DFT results

iron palladium in P63/mmc, biaxially strained by +2% in the (0001) plane | DFT (PBE) | magnetic moment per atom: 1.63 μ_B/atom; vs measured: unstrained FePd (alloy, Fm-3m): saturation moment per atom = 1.685 μB (magnetic induction)
MoPb2 in P6222 | DFT (r2SCAN) | atomic volume: 22.1 Å3/atom
brookite TiO2 in Pbca | hybrid DFT (HSE06) | calculated band-gap energy: 3.78 eV; vs measured: band gap = 3.2 eV (brookite, direct)
TiTaNi4 in F-43m | MACE-MPA-0 (machine-learned potential) | K0: 205 GPa
ordered Na0.75Li0.25S in P-6m2, -2% uniaxial strain parallel to [0001] | GW (G0W0@PBE) | calculated smallest valence-to-conduction band gap at the same k-point: 2.898 eV
simple cubic tin | SCAN | mean density of states in a window of roughly ±0.2 eV centred on EF: 0.548 states/eV per atom | mean Fermi velocity ⟨vF⟩: 13.69 10⁵ m/s
Sc3NTe3 in P-62m | PET-OMat-S (machine-learned potential) | lowest zone-center optical phonon frequency (negative if imaginary): 61.11 cm-1
Hf2MoTiO8 in P-42m | DFT (PBE) | magnetic moment per atom: 0.17 μ_B/atom
face-centered cubic iridium | PW91 | K0: 342 GPa; vs measured: bulk modulus = 355 GPa (fcc)
WC-type niobium nitride, biaxially strained by -0.8% in the (10-10) plane | WC | mean density of states in a window of roughly ±0.2 eV centred on EF: 0.119 states/eV per atom
ordered Mg0.25Zn0.75S in Pm-3m, at p = 10 GPa | SevenNet-0 (machine-learned potential) | atomic volume: 15.4 Å3/atom
C2Si3 in C2/m | DFT (r2SCAN) | mean density of states in a window of roughly ±0.2 eV centred on EF: 0.116 states/eV per atom
BiMnS3 in C2/m | optB88-vdW | magnetic moment per atom: 0.00 μ_B/atom
Mn2FePd9 in P4/mmm | DFT (PBE) | calculated band-gap energy: 0.00 eV
NaLaS2 in R-3m, at 4.5 GPa | DFT (PBEsol) | lattice parameter a: 4.114 Å | unit cell dimension c: 18.49 Å | crystallographic density Dx: 4.155 g/cm^3 | mean nearest-neighbour distance: 2.826 Å | average distance from the La site to its 6 nearest neighbors: 2.821 Å
MgSnO2 in Pm, at p = 5 GPa | PBE+D3(BJ) | lattice parameter a: 4.749 Å | b-axis lattice constant: 3.366 Å | unit cell dimension c: 10.79 Å | crystallographic density Dx: 5.063 g/cm^3 | mean nearest-neighbour distance: 2.021 Å | shortest O–neighbor distance in the first coordination shell: 1.958 Å